ZrNi2Si2 (space group I4/mmm)
functional: DFT-PBEsol
phonon-induced electrical resistivity parallel to the basal plane at 300 K: 15.49 micro-ohm cm
c-axis resistivity due to electron-phonon scattering at 300 K: 8.677 micro-ohm cm
EPC constant λ: 0.280
mean free path of electrons at 300 K: 8.557 nm

La2GaTe (space group P4/mmm)
functional: DFT-HSE06
theoretical band-gap energy: 0.0 eV

TiSnPtSe6 (space group P312)
functional: DFT-HSE06
theoretical band-gap energy: 0.8 eV

Ba3SrGa4Si4 (space group P-6m2), ε = -2.25% along [0001], all other strain components zero
functional: PET-MAD-S 1.6 (machine-learned potential)
remark: without LO-TO splitting
highest-frequency Γ mode without LO–TO splitting: 356 1/cm

Rh2In2Sn (space group P-3m1)
functional: GAM
atomic volume: 20 Å³ per atom

Zr4AlGa (space group I422)
functional: DFT-r2SCAN
formation energy: -0.5 eV per atom

CdHgZnSe3 (space group Cc)
functional: DFT-PBEsol
atomic volume: 26 Å³ per atom

ScCd3AlO6 (space group R3m)
functional: DFT-HSE06
theoretical band-gap energy: 2.2 eV

CsRbLi2Br4 (space group Amm2)
functional: DFT-HSE06
atomic volume: 34 Å³ per atom

Ba2ZrTiO6 (space group Fm-3m)
functional: DFT-HSE06
volumetric mass density: 6.227 g cm⁻³
⟨dNN⟩: 2.174 Å
unit-cell edge length a: 5.771 Å
lattice parameter c: 14.14 Å
mean distance d_avg of the 12 nearest atoms from the Ba site: 2.886 Å

Pt5Au (space group P4/mmm)
functional: OFR2
formation energy: 0.0 eV per atom

Hg2AsI2 (space group P-1)
functional: DFT (LDA)
remark: doubtful
CBM effective mass: 0.37 m_0

CuGe2P3 (space group Imm2)
functional: DFT (LDA)
theoretical band-gap energy: 0.0 eV
expt.: CuGe2P3 (phase not stated): band gap 0.9 eV (298 K)

RbCdIrI2Br2Cl2 (space group P1)
functional: BEEF-vdW
remark: doubtful
reciprocal of the direction-averaged inverse hole effective mass: 2.370 m_0

MgAg2SnSe3Te (space group Cm)
functional: PET-OMat-S (machine-learned potential)
arithmetic mean of the Voigt and Reuss shear moduli: 13.08 GPa
Hill-averaged Young's modulus: 35.46 GPa
ν_VRH: 0.355
vL (polycrystal): 3.393 km/s
shear sound speed (polycrystalline): 1.608 km/s
Debye temperature from elastic constants: 174.0 K

Li2TlSbO4 (space group I-42m)
functional: GAM
remark: without LO-TO splitting
highest-frequency Γ mode without LO–TO splitting: 696 1/cm

CdZn2WAs4 (space group I-42m)
functional: MACE-MPA-0 (machine-learned potential)
softest optical mode frequency at q = 0 (negative if unstable): 37.48 1/cm

Pd2In3 (space group P-3m1)
functional: HSE03
electronic DOS in a window of about ±0.2 eV centered on the Fermi energy: 0.267 states/eV per atom

4H-elemental silver (space group P63/mmc), biaxial ε∥ = +2%, (0001) plane
functional: DFT-r2SCAN
unit-cell edge length a: 2.968 Å
lattice parameter c: 9.301 Å
volumetric mass density: 10.10 g cm⁻³
⟨dNN⟩: 2.888 Å
smallest first-neighbour distance of silver: 2.888 Å
maximum first-shell bond length around silver: 2.968 Å
expt.: unstrained Ag (Fm-3m): density 10.5 g/cm³ (pure); unstrained Ag (P63/mmc): a = 2.886, c = 10 Å (diffraction)

VW (space group Pm-3m)
functional: PET-OMat-S (machine-learned potential)
atomic volume: 15 Å³ per atom

Al7P2As2Sb3 (space group R3m)
functional: DFT-PBEsol
softest optical mode frequency at q = 0 (negative if unstable): 33.31 1/cm

RbTl2TaO4 (space group Cm)
functional: DFT-HSE06
theoretical band-gap energy: 4.1 eV

LiBTiO4 (space group I-4)
functional: DFT-r2SCAN
theoretical band-gap energy: 4.3 eV

CoWMo6 (space group C2/m)
functional: DFT-PBEsol
remark: not the ground state
atomic volume: 15 Å³ per atom